Mg2Zn5O7 (space group I4/mmm) / hybrid DFT (HSE06) / calculated energy gap 3.27 eV
TiSi2-type TiGe2, compare: mixture / RPBE / bandgap computed using the RPBE functional 0.00 eV [experiment: band gap 0 eV (metallic, no gap)]
Mg2CdTe3 (space group Cc) / hybrid DFT (HSE06) / calculated smallest direct gap 2.71 eV / calculated energy gap including spin-orbit interaction 2.42 eV
tetragonal Al3AuLa (space group I4mm, No. 107) / DFT (r2SCAN) / density 6.64 g/cm^3 / energy relative to competing phases -49 meV atom⁻¹ / crystal binding energy relative to isolated atoms 4.35 eV/atom / electronic density of states at the Fermi level N(EF) 0.24 per eV per atom
tetragonal ZnPdCaSi2(213) slab (space group I-4m2, No. 119) / DFT (r2SCAN) / γ_surf 1.23 J/m²
rhombohedral Pt3Ba2O8 (space group R-3m, No. 166) / DFT (r2SCAN) / magnetization M 0.00 μ_B/atom
gasparite-(La) (LaAsO4), (011) surface plane / HSE06, as a correction to r2SCAN / electron affinity (EA) from the HSE06 hybrid functional 2.06 eV / HSE06 ionization potential 8.47 eV
YZn3AlTi3O12 (space group R-3) / DFT (r2SCAN) / formation energy per atom -2.86 eV/atom
TaWGaB2 (space group Pmmn), (001) surface / DFT (r2SCAN) (remark: on (001), with the saddle 0.07 eV below the gas) / r2SCAN E_act for surface dissociation of H2O (gas-phase initial state) 0.00 eV
MnP-type PdGe (space group Pnma), (111) surface / DFT (r2SCAN) / work function φ 4.66 eV
tetragonal Sn2HfO6 (space group P42/mnm, No. 136) / the study of doping limits (r2SCAN, against HSE06's band edges) / EF − EV at the p-type doping limit 0.59 eV / n-type doping limit below the CBM -0.55 eV
orthorhombic ordered Hf1.5Ti0.5Po(001) slab (space group Pmma, No. 51) / r2SCAN+D4 / γ_surf 0.16 J/m²
In5CuS8 thiospinel / hybrid DFT (HSE06) / calculated energy gap 1.15 eV [experiment: In5CuS8 (alloy, Fd-3m): band gap 1.28 eV (300 K, photoresponse edge of a surface barrier)]
monoclinic MoY2O6 (space group C2/c, No. 15) / DFT (r2SCAN) / volume per atom 12.8 Å3/atom [experiment: volume 12.70 Å³/atom (diffraction)]
Th2BeGa2Si3 (space group P63/mmc) / DFT (r2SCAN) / calculated energy gap 0.00 eV
monoclinic ZrAsP(111) slab (space group C2/m, No. 12) / DFT (r2SCAN) / γ_surf 0.94 J/m²
monoclinic VGaZn2Li4S8(100) slab (space group C2, No. 5) / r2SCAN+rVV10 (remark: about 0.5 eV less on a face of like energy) / VBM depth below vacuum (semi-local functional) 6.83 eV / E_vac − E_CBM (semilocal DFT) 5.51 eV
tetragonal Hg3AuPd4(113) slab (space group P4/mmm, No. 123) / DFT (r2SCAN) / γ_surf 1.09 J/m²
AlZr2N MAX phase / DFT (r2SCAN) / B0 151 GPa
cubic ZrSc3N3 (space group I-43m, No. 217) / DFT (r2SCAN) / elongation ratio of the Wulff shape 1 / flatness of the crystal's equilibrium form 1 / average surface energy γ_avg of the Wulff particle 1.42 J/m² / formation energy of a 5 nm nanoparticle -1.654 eV/atom
CsAs2S3 (space group Pmmn) / r2SCAN+rVV10 / magnetization M 0.00 μ_B/atom
Sr6Ti5IrV11MoO48 (space group P1) / DFT (r2SCAN) / magnetization M 0.00 μ_B/atom
orthorhombic SnNi3(001) slab (space group Pmmn, No. 59), slab: large / DFT (r2SCAN) / DFT-r2SCAN adsorption energy of atomic fluorine -0.01 eV
hexagonal WMgN2 (space group P63/mmc, No. 194), temperature: 1200, phases: crystal / DFT (r2SCAN) / V_cryst (AIMD, 1200 K) 9.94 Å3/atom